[r2SCAN+rVV10] NaPdPS4 (I4/mcm): magnetic moment per atom = 0.00 μB/atom
[HSE06] AlTe3Tl3 (P-1): calculated lowest direct bandgap = 1.62 eV
[r2SCAN+U] Cs2NiSnF6 (Fm-3m): magnetic moment per atom = 0.00 μB/atom
[r2SCAN] H4LiMg (P4/mmm): magnetic moment per atom = 0.00 μB/atom
[r2SCAN] ScBO3 (P6322): cell volume per atom = 10.2 Å^3/atom; vs observed: ScBO3 (R-3c): volume 9.93 Å³/atom (diffraction)
[r2SCAN+U+rVV10] MnBr2 (manganese bromide) (Ibam): magnetic moment per atom = 0.00 μB/atom
[r2SCAN] Cu2FeNiO4 (P2/m): ΔH_f = -1.07 eV per atom
[r2SCAN] NaGaH4 (sodium tetrahydrogallate) (Cmcm): cell volume per atom = 13.0 Å^3/atom; vs observed: volume 13.32 Å³/atom (diffraction)
[r2SCAN+rVV10] Ca2Cl6Pb (P-62m): cell volume per atom = 23.4 Å^3/atom
[r2SCAN+rVV10] Cl9Lu2Rb3 (P-3m1): cell volume per atom = 29.0 Å^3/atom
[r2SCAN+rVV10] BiCs3O4 (I-42m): ΔH_f = -1.39 eV per atom
[r2SCAN] Ba3Nb2O12Tc2 (P4/mmm): maximum atomic magnetic moment μ_max = 1.46 μB, μ_0M_s = 0.00 T, min(E_non-FM) − E_FM = -417 meV per magnetic atom